First-principles data

ZrGeC2 (P3m1), lattice fixed to that of ZrSiC2 | hybrid DFT (HSE06) | calculated minimum direct band gap 1.890 eV
rock-salt barium monosulfide | r²SCANh | calculated minimum direct band gap 3.220 eV; vs experiment: smallest direct gap 3.94 eV (NaCl type, single crystal, 2 K, direct gap at X point)
zinc-blende indium monophosphide (F-43m), ε_biax = +0.75% in the (001) plane | HSE06@PBE | calculated minimum direct band gap 1.238 eV; vs experiment: unstrained InP (F-43m): band gap 1.34 eV (298 K)
TiSiC2 (R3m), (0001) biaxial strain, ε∥ = +1.5%, ε⊥ = 0 | DFT (PBEsol) | calculated minimum direct band gap 1.384 eV
fluorite CdF2 (Fm-3m), +1.6% biaxial strain in the (001) plane, other dimensions held | AM05 | calculated minimum direct band gap 3.434 eV; vs experiment: unstrained CdF2 (Fm-3m): smallest direct gap 8.7 eV
calcium difluoride (Fm-3m), ε_biax = +1% in the (111) plane | DFT (PBEsol) | calculated minimum direct band gap 7.398 eV; vs experiment: unstrained CaF2 (Fm-3m): smallest direct gap 12.1 eV (far-UV reflectance)
2H-stannic sulfide (P-3m1), (0001) biaxial strain, ε∥ = +1.6%, ε⊥ = 0 | GW (G₀W₀@PBE) | calculated minimum direct band gap 2.103 eV; vs experiment: unstrained SnS2 (CdI2 type, P-3m1): smallest direct gap 2.88 eV (single crystal, forbidden direct transitions, optical absorption)
zinc-blende BP (F-43m) | DFT (PBE) | calculated minimum direct band gap 3.442 eV; vs experiment: BP (F-43m): smallest direct gap 4.25 eV (film, photo- and electroreflectance)
LaNbS4 (C2/c) | DFT (r2SCAN) | calculated minimum direct band gap 0.852 eV
cubic VFeSb, at a pressure of 8 GPa | LDA (VWN) | calculated minimum direct band gap 1.020 eV
wurtzite cadmium monosulfide (P63mc) | mBJ | calculated minimum direct band gap 2.742 eV; vs experiment: band gap 2.42 eV (wurtzite, at Γ)
anatase TiO2 (I41/amd) | GW (G₀W₀@PBE) | calculated minimum direct band gap 3.943 eV; vs experiment: smallest direct gap 3.5 eV (anatase)
ScGaN2 (P3m1) | GW (G₀W₀@PBE) | calculated minimum direct band gap 3.013 eV
ScInN2 (R-3m) | DFT (r2SCAN) | calculated minimum direct band gap 3.109 eV
Sc2AlN3 (I4/mmm), uniaxial ε_[001] = +4.5%, ε⊥ = 0 | revPBE | calculated minimum direct band gap 0.595 eV
sphalerite (zinc monosulfide) | DFT-LDA | calculated minimum direct band gap 2.062 eV; vs experiment: band gap 3.67 eV (sphalerite)